Computed values

DFT (PBE) gives TiSi (space group Cmmm) a volume per atom of 14.7 Å^3/atom.
DFT (PBE) predicts that a (001) slab of α-molybdenum disilicide (7.8 Å film) (remark: doubtful: it includes the strain energy of another functional's geometry) has a surface energy of 2.30 J/m2.
TPSS predicts that HfTiVN3 (space group #156) has a density of states within about 0.4 eV of the Fermi energy of 0.522 states/eV per atom.
TPSS gives W3Ag (space group #10) a density of states within about 0.4 eV of the Fermi energy of 0.636 states/eV per atom.
PBE+D3(BJ) predicts that Ta2ReMoS8 (space group #8) has a formation energy per atom of -1.07 eV/atom.
DFT (r2SCAN) gives a (010) slab of TaW (space group #65) (9.3 Å film) a vacuum work function of 4.83 eV.
Experimentally, ZnSiO3 (C2/c) has a volume of 11.05 Å³/atom (diffraction). revPBE+D3 predicts that ZnSiO3 (zinc metasilicate) (space group #155) has a volume per atom of 9.1 Å^3/atom.
Experimentally, Ga2AlN3 (alloy, P63mc) has a band gap of 4.09 eV (film, photoluminescence peak). DFT (r2SCAN) gives a (010) slab of Ga2AlN3 (space group #44) (14.3 Å film) a calculated smallest direct gap of 2.574 eV.
DFT (r2SCAN) gives the (0001) surface of HgSn3 (space group P63/mmc) (5.5 Å film) (remark: doubtful: it includes the strain energy of another functional's geometry) a surface energy of 0.27 J/m2.
DFT (PBEsol) gives a (11-20) slab of Ca2Y2CAs2 (space group #187) (6.2 Å film) a density of states within about 0.2 eV of the Fermi energy of 0.649 states/eV per atom.
DFT (PBEsol) predicts that the (100) surface of Mg2Ge3O8 (space group C2/m) (9.7 Å film) has an ionization energy of 5.53 eV.
DFT (PBEsol) predicts that a Ga dopant on a Si site (site 2 of 2) in kyanite (Al2SiO5) (1 in 4) has a substitution energy E_sub of 5.27 eV.